DFT results

According to HSE06, Ag₂GeSSe₂ [Cmc2₁] has a volume per atom of 24.7 Å³ per atom.

At the HISS level, Ba₂CoPtN [P4/mmm] shows a calculated bandgap of 0.00 eV.

At the PBEsol level, CrB₂ [Cmmm] (spins parallel) shows a largest atomic spin magnetic moment of 0.728 μB, a DOS near EF (about ±0.4 eV) of 0.743 states/eV per atom and a spin polarisation of the electronic states near the Fermi level of 44.52 %. Experiment gives CrB2 (hexagonal C32 (AlB2-type), P6/mmm) an ordered moment of 0.5 μB (single crystal, for Cr, neutron scattering).

At the PBEsol+D3(BJ) level, ZnAl₂O₄ spinel [Fd-3m] (+3.6% biaxial strain in the (111) plane, other dimensions held) shows a calculated bandgap of 3.26 eV.

At the HSE12s+SOC level, KLiPb2S3 [Cm] shows a calculated bandgap of 1.85 eV.

According to HSE06, Ru₂HfGe₂ [I4/mmm] (remark: doubtful: it includes the strain energy of another functional's geometry) has a formation energy of -0.54 eV/atom.

According to PBEsol, ThTeF2 [Pmmn] (remark: without LO-TO splitting) has an ω_max(Γ) of 385 cm⁻¹.

According to PET-OMat-S (machine-learned potential), Na2CdSiSeS3 [Cmc21] has a K0 of 26 GPa.

At the mBEEF level, AgAlGeSe₄ [I-4] shows a hole eff. mass (directional harmonic avg.) of 1.273 mₑ.

At the r²SCAN level, Ag₂B₂SSe₃ [P1] (P1 order with 50% unlike pairs) shows an energy per atom referenced to the C2-ordered phase with 50% unlike pairs of 1.717 meV per atom.

According to RPA@r2SCAN, Nb₆NiPt [Pm-3] has a formation energy of -0.24 eV/atom.

At the revTPSS level, Rb2ZnS2 [Ibam] shows a calculated minimum direct band gap of 2.893 eV.